Task: estimate the DFT-HSE06 result for Ca2SnON2 in P-3m1, no. 164.
Answer: calculated band gap 3.4 eV

Q: What does r2SCAN+rVV10 give for Hf4In2C3Bi2 in P-3m1, no. 164?
A: The density is 10.86 g/cm³, the energy above competing phases is 44 meV/atom, the cohesive energy is 6.17 eV/atom and the states at Fermi level is 0.29 per eV per atom.

Q: What does DFT-r2SCAN give for the (001) surface of YZr3N5 in Cm?
A: The surface energy is 1.3 J/m2.

Q: What does B3LYP give for Cu16OsSi7O24 in Pm, no. 6?
A: The calculated band gap is 2.4 eV.

Task: estimate the DFT-r2SCAN result for Sc2Ir3Ga (1 3 1) in Cmmm, no. 65.
Answer: work function 4.3 eV

Q: What does DFT-r2SCAN give for CaNiSb in F-43m?
A: The bulk modulus is 71 GPa.

Q: What does DFT-r2SCAN give for barium antimonate (0001) in P-31m, no. 162 (remark: may be polar)?
A: The surface energy is 2.1 J/m2.

Q: What does DFT-r2SCAN give for La7Rh6 in P63/m?
A: The volume is 27 Å³/atom.

Task: estimate the DFT-PBEsol result for Cu3Au-type Pt3Sn (1 1 0).
Answer: work function 5.0 eV

Task: estimate the DFT-r2SCAN result for Li2Ni2Ga3 in R-3m.
Answer: density 6.40 g/cm³, cohesive energy 3.38 eV/atom and states at Fermi level 0.293 per eV per atom

Task: estimate the r2SCAN+rVV10 result for Cs4PbSnGe2 in I-4, no. 82.
Answer: density 5.02 g/cm³, energy above competing phases 4 meV/atom and cohesive energy 2.60 eV/atom

Q: What does r2SCAN+rVV10 give for AgBeGaTe3 in Cc, no. 9?
A: The net moment is 0.0 μB/atom.

Task: estimate the DFT-r2SCAN result for Pd30Rh6Te23 (0 0 1) in P1, no. 1.
Answer: adsorption energy of whole H2S in r2SCAN -0.54 eV

Task: estimate the DFT-r2SCAN result for cobalt monoboride (1 2 1) in Cmcm, no. 63.
Answer: surface energy 2.5 J/m2

Q: What does DFT-r2SCAN give for B2 YIr in Pm-3m, no. 221?
A: The volume is 20 Å³/atom.
Measurements on YIr (Pm-3m) find a volume of 19.65 Å³/atom (diffraction).

Task: estimate the DFT-r2SCAN result for MgAuGa (1 1 0) in Pnma, no. 62.
Answer: surface energy 0.9 J/m2

Task: estimate the DFT-r2SCAN result for LiYMo6Se8 in P1.
Answer: shear modulus 36 GPa and Young's modulus 92 GPa

Q: What does DFT-r2SCAN give for ordered Hf0.75Ti0.25O2 in P-1, no. 2?
A: The net moment is 0.0 μB/atom.

Task: estimate the RPBE result for Ti6CN5 in C2/m.
Answer: adsorption energy of N by RPBE 0.11 eV

Q: What does DFT-HSE06 give for La6Mg5Be7P6N24 in P1, no. 1?
A: The net moment is 0.0 μB/atom.

Q: What does DFT-r2SCAN give for K2(NO2)(NO3) in P-1, no. 2?
A: The energy of formation is -1.0 eV/atom.

Q: What does DFT-r2SCAN give for Nb8Si11As5 in Pmm2, no. 25?
A: The density is 6.20 g/cm³, the energy above competing phases is 39 meV/atom, the cohesive energy is 5.45 eV/atom and the states at Fermi level is 0.24 per eV per atom.

Task: estimate the r2SCAN+rVV10 result for GeH6C2P2O6 in P63.
Answer: shear modulus 13 GPa and Young's modulus 32 GPa

Task: estimate the DFT-r2SCAN result for Ra2PtAu2 in Cmcm, no. 63.
Answer: volume 31 Å³/atom

Q: What does DD-r2SCANH with spin-orbit coupling give for Mg3Zn12GeF32 in C2, no. 5?
A: The calculated band gap is 7.2 eV.

Q: What does DFT-HSE06 give for calcite-type indium orthoborate (carriers: electrons)?
A: The electron mass in HSE06, in the lightest direction is 0.40 mₑ, the electron mass in HSE06, in the heaviest direction is 0.64 mₑ, the assured density-of-states mass of the electrons in HSE06 is 0.46 mₑ, the complexity factor of the electrons in HSE06 is 1, the assured complexity factor of the electrons in HSE06 is 1 and the least vertical distance from the electrons' band to the next, near its edge, in HSE06, up to 5 eV is 3.44 eV.

Q: What does DFT-r2SCAN give for CuSc3SiS7 in R-3, no. 148?
A: The volume is 21 Å³/atom.

Task: estimate the DFT-r2SCAN result for a neutral missing zirconium atom in Zr4Pd3CuSn4 in P-43m, no. 215 (Zr-rich conditions).
Answer: defect formation energy 1.7 eV

Task: estimate the r2SCAN+rVV10 result for SrIn2Se2 in R-3m, no. 166.
Answer: net moment 0.0 μB/atom

Task: estimate the DFT-r2SCAN result for Mg2HfGe5Se12 in P312, no. 149.
Answer: energy of formation -0.7 eV/atom

Q: What does DFT-r2SCAN give for FeCoBe2 (1 1 2) in I4/mmm, no. 139?
A: The work function is 5.0 eV.

Task: estimate the DFT-HSE06 result for Ba2Be2O3Te in R32, no. 155.
Answer: volume 21 Å³/atom